Compound & Symmetry & System & Theory & Remark & Result & measured \\
\hline
Pt2Mo-type Ni$_2$V & Immm, no. 71 & - & PBEsol & - & cell parameter a 2.497 Å; b lattice parameter 3.518 Å; unit-cell parameter c 7.506 Å; volumetric mass density 8.478 g/cm^3; average distance from each atom to its closest neighbor 2.487 Å; d$_{min}$(Ni–first shell) 2.484 Å & a = 2.559, b = 3.549, c = 7.641 Å (diffraction, on the paper's own axes) \\
LiSbS2 & C2/c & - & r2SCAN & - & structural energy difference relative to the P3m1 form -114.9 meV/atom & - \\
Ta$_3$CN$_2$ & C2/m, no. 12 & [100] axis strained uniaxially by -0.5% & PBEsol & - & mean atomic volume 10.7 Å³/atom & - \\
SnGeTe2 & Pmn21 & - & rVV10 & without LO-TO splitting & highest Γ-point phonon frequency 164 1/cm & - \\
Bi$_2$Mg$_2$Ca & P$\bar{3}$m1, no. 164 & - & LDA & - & C$_{33}$ 68.37 GPa; C$_{44}$ 29.07 GPa; VRH Poisson's ratio 0.241; isotropic aggregate V$_P$ 3.634 km/s; polycrystalline transverse sound velocity 2.123 km/s; Θ$_D$ (elastic) 228.9 K & - \\
TiMo$_2$HfO$_8$ & P2/m, no. 10 & - & PBEsol & - & mean atomic volume 11.3 Å³/atom & - \\
WNbSe4 & P-6m2 & - & r2SCAN & doubtful: it includes the strain energy of another functional's geometry & heat of formation -0.79 eV per atom & - \\
cubic perovskite TiBaO$_3$ & - & (111) biaxial strain, ε = -2% & PBE & - & cell parameter a 3.991 Å; volumetric mass density 6.097 g/cm^3; average distance from each atom to its closest neighbor 2.155 Å; d$_{min}$(Ti–first shell) 1.995 Å; longest Ti–X distance (X = first-shell neighbor) 1.995 Å; out-of-plane strain ε$_⊥$ for the (111) orientation 1.090 % & unstrained TiBaO3 (cubic perovskite, Pm-3m): a = 4.012 Å (above 200 C); unstrained TiBaO3 (cubic, Pm-3m): density 6.02 g/cm³ \\